When ZnV2O6 in Amm2, orthorhombic is calculated with r²SCAN, the Hill-averaged shear modulus GH is 16.45 GPa, the E_VRH is 45.99 GPa, the νH is 0.398, the polycrystalline P-wave velocity is 5.446 km/s and the isotropic aggregate VS is 2.241 km/s.

When LiFeW2O8 in C2/c, monoclinic is calculated with PBEsol+DMFT (remark: not the ground state), the maximum dynamically screened moment of a d shell in the paramagnetic state is 4.668 Bohr magnetons and the instantaneous d-shell moment (maximum over sites) is 4.702 Bohr magnetons.

We ran r²SCAN on K3Ta2FeO9 in P-3m1, trigonal (remark: doubtful) and found that its theoretical width of the largest electronic gap close to EF is 0.356 eV and its theoretical energy separation between the highest filled and lowest empty states is 0.356 eV.

We ran HSE06 on the (100) facet of ordered InP0.4As0.6 in C2, monoclinic (14.2 Å thick) and found that its theoretical direct gap Eg,dir is 1.377 eV. Experiment gives InP0.4As0.6 (alloy, F-43m) a band gap of 0.79 eV (film, 77 K, photoluminescence).

When a Ni-on-Co substitution in Sc2RuCo in P4/mmm, tetragonal (1 out of 8) is calculated with MACE-MPA-0 (machine-learned potential), the substitution energy E_sub is -0.43 eV.

We ran r²SCAN on La substituting for Eu in Eu2MgSi2O7 in P-421m (1 in 8) and found that its substitution energy E_sub is 1.16 eV.

When the neutral Mo vacancy (next to 4 Nb and 4 Ta) in ordered Ta0.25Nb0.75Mo in Pmmm, orthorhombic (cell size N_atoms = 32) is calculated with PBEsol, the density of electronic states g(E) within roughly 0.4 eV on either side of the Fermi level is 0.778 states/eV per atom.

We ran HSE12 on a thin film exposing the (10-11) face of SrO (t ≈ 15 Å, outermost O atoms replaced with Se) and found that its theoretical band gap Eg is 2.00 eV.

When ScRhCuAl in F-43m, cubic is calculated with AM05, the density of electronic states g(E) within roughly 0.4 eV on either side of the Fermi level is 0.557 states/eV per atom.

We ran r²SCAN on a Cl-on-B substitution (site 1 of 3) in Ta3W3B4 in Cm, monoclinic (1 out of 12) and found that its lattice constant a is 8.705 angstrom, its b is 8.625 angstrom, its c is 3.268 angstrom, its average nearest-neighbor distance at the doped site is 2.397 angstrom and its relative variation of the volume per atom is 2.427 %.

We ran HSE06 on YScSe2 in P-3m1, trigonal and found that its theoretical band gap Eg is 0.00 eV.

When the (110) facet of MgMnAu2 in Fm-3m, cubic (9.0 Å thick) is calculated with PBEsol, the work function is 4.24 eV.

We ran SOGGA on a thin film exposing the (110) face of IrCo2Al (film thickness ~7 Å) and found that its density of electronic states g(E) within roughly 0.2 eV on either side of the Fermi level is 1.309 states/eV per atom, its spin polarisation near the Fermi level is -14.74 % and its max. atomic spin moment ms is 0.675 Bohr magnetons.

We ran vdW-DF3-opt2 on a neutral H interstitial in Ti3Ga in Pm-3n (32-atom cell, Ga-rich) (remark: doubtful: it includes the strain energy of another functional's geometry) and found that its formation enthalpy is -0.52 eV.

We ran r²SCAN+D3(BJ) on TeSeO4 in Pmc21, orthorhombic and found that its hole effective mass (harmonic mean over directions) is 2.497 m₀ and its median optical transition energy is 6.926 eV.

We ran r²SCAN+D3(BJ)-ATM on Zr2V2CuAg3Ga8 in Fmm2, orthorhombic and found that its magnetic moment is 0.24 μB/atom.

When BiTaO4 in P-1, triclinic is calculated with r²SCAN-L, the theoretical width of the largest electronic gap close to EF is 3.065 eV and the theoretical energy separation between the highest filled and lowest empty states is 3.065 eV. Experiment gives it a band gap of 3.06 eV (powder, UV-vis diffuse reflectance).

When TiVInC in P-3m1, trigonal is calculated with HSE06, the density of electronic states g(E) within roughly 0.4 eV on either side of the Fermi level is 0.403 states/eV per atom.

When the (100) facet of ordered Zr0.5Ti0.5Si2 in Pmma, orthorhombic (5.4 Å thick) is calculated with r²SCAN+D3(BJ), the theoretical band gap Eg is 0.00 eV.

We ran PBEsol on the (100) facet of Co2Ni8Zn in C2/m, monoclinic (12.2 Å thick) and found that its magnetic moment is 0.72 μB/atom.

We ran optB88-vdW on a thin film exposing the (010) face of Li2TlCl3 (approximately 8 Å thick, indexed in the ordered unit cell, with In on the outermost Tl sites) and found that its valence band maximum below the vacuum level is 6.42 eV.

We ran LDA on the (110) facet of V2CrMn in Fm-3m, cubic (4.0 Å thick) and found that its work function is 4.84 eV.

When an O-on-F substitution (3-fold site) in Na2CrF4 in P21/c, monoclinic (1 out of 16) is calculated with LDA, the total magnetic moment per cell is 15 Bohr magnetons and the max. atomic spin moment ms is 3.966 Bohr magnetons.

When the (001) facet of ZrNiSi2 in Cmcm, orthorhombic (5.7 Å thick) is calculated with HSE06, the density of electronic states g(E) within roughly 0.2 eV on either side of the Fermi level is 0.454 states/eV per atom.